PBEsol predicts that NaCl-type yttrium monosulfide has a density of states N(E) averaged over approximately E$_F$ ± 0.2 eV of 0.438 states/eV per atom, an average band velocity magnitude at E$_F$ of 9.014 10⁵ m/s, a directionally averaged bare plasma frequency of 6.959 eV and a direction-averaged resistivity scaling figure of merit (ρ$_{0λ}$) of 9.724 10⁻¹⁶ Ω m².
RPBE predicts that Mo (molybdenum) (+3% shear strain between [110] and [001]) has a calculated electronic band gap of 0.0 eV. In the lab, unstrained Mo (Im-3m) shows a band gap of 0 eV (a metal, no gap).
PBEsol predicts that BaMg2Sb2 in P-3m1 has a lowest zone-center optical phonon frequency (negative if imaginary) of 69.81 cm⁻¹, a direction-averaged lattice contribution to the thermal conductivity at 300 K of 6.328 W/m-K, a lattice thermal conductivity perpendicular to the c axis at 300 K of 6.502 W/m-K, a lattice thermal conductivity κ$_L$ along c at 300 K of 5.979 W/m-K and a κ$_l$,avg (300 K, no isotope scattering) of 6.447 W/m-K.
PBE gives ScAl$_2$N$_3$ in I$\bar{4}$m2 (remark: doubtful) a hole conductivity effective mass (directional harmonic mean) of 1.782 m0.
PBEsol predicts that K3AuO in Pm-3m has a bulk modulus B$_0$ of 21 GPa.
r2SCAN gives Zr in Fm-3m a V/N of 23 Å^3/atom. As measured, Zr (Im-3m) has a volume of 23.72 Å³/atom (diffraction).
PBEsol predicts that sinoite (disilicon dinitride oxide) (at 3 GPa) has a distance from oxygen to the furthest atom in its first coordination sphere of 1.630 angstrom and a relative volume change of -2.506 %.
HSE06@PBE gives Ba$_2$PI in R$\bar{3}$m a calculated lowest direct band-gap energy E$_{dir}$ of 1.892 eV.